Simulation summary

PET-OMat-S (machine-learned potential) predicts that elpasolite-type Cs2NaAlF6 has an average volume per atom of 16.7 A^3/atom. Measurements on Cs2NaAlF6 (R-3m) find a volume of 16.46 Å³/atom (diffraction). PET-OMAD-S (machine-learned potential) gives ordered Sn0.5Ge0.5S2 (#82) ((100) plane strained biaxially by +1.5%) an average volume per atom of 26.1 A^3/atom. r2SCAN+D3(BJ)+SOC predicts that InScAl3N5 (#160) has an average volume per atom of 12.1 A^3/atom. DFT-HSE06 predicts that platinum digermanide (#225) has an average volume per atom of 18.0 A^3/atom. Measurements on PtGe2 (Pnnm) find a volume of 17.39 Å³/atom (diffraction). r2SCAN+rVV10 predicts that MoSn3S7Se (#156) has an average volume per atom of 22.1 A^3/atom. DFT-PBEsol predicts that Ti2CSi MAX phase ((0001) plane strained biaxially by +0.5%) has an average volume per atom of 12.7 A^3/atom. DFT (LDA) predicts that SrCu2O2 (I41/amd) has an average volume per atom of 13.7 A^3/atom. BLYP predicts that ordered Ba0.5Sr0.5 (#187) has an average volume per atom of 54.7 A^3/atom. r2SCAN+D3(BJ) gives Al4SeS3Cl4 (#156) an average volume per atom of 23.9 A^3/atom. r2SCAN+SOC gives tungsten diboride (#59) an average volume per atom of 9.5 A^3/atom. In experiments on WB2 (P6/mmm), the volume is 8.03 Å³/atom (diffraction). r2SCAN+rVV10 predicts that Ni4HgSb (C2/m) has an average volume per atom of 13.5 A^3/atom. PET-OMAD-S (machine-learned potential) gives CaMg5Sb4 (P-3m1) an average volume per atom of 26.7 A^3/atom. DFT-r2SCAN gives Pb2Sn2SeSTe2 (#10) an average volume per atom of 30.2 A^3/atom. r2SCAN+D3(BJ) predicts that Sr2H3Br (#164) has an average volume per atom of 17.7 A^3/atom. r2SCAN+D3(BJ) predicts that Tl3GaO4Cl4 (#42) has an average volume per atom of 19.8 A^3/atom. DFT-PBEsol predicts that AuAl (P4/nmm) has an average volume per atom of 16.5 A^3/atom. rVV10 gives HfW3Se7Te (P3m1) an average volume per atom of 23.0 A^3/atom. MACE-MPA-0 (machine-learned potential) predicts that Zr2TiAuN (#123) has an average volume per atom of 16.6 A^3/atom. r2SCAN-L predicts that TiRhNi2 (#139) (at p = 4.5 GPa) has an average volume per atom of 12.3 A^3/atom. BEEF-vdW predicts that In4As2NP (#8) has an average volume per atom of 25.4 A^3/atom. DFT-r2SCAN predicts that La2Rh4NiPdB2 (#139) has an average volume per atom of 15.3 A^3/atom. PBEsol+D3 gives Zn3In2O6 (#160) an average volume per atom of 12.7 A^3/atom. PET-OMAD-S (machine-learned potential) gives MoRh6Al (#123) an average volume per atom of 13.6 A^3/atom. MS0 predicts that SnHfO3 (#160) (R3c starting geometry) has an average volume per atom of 14.2 A^3/atom.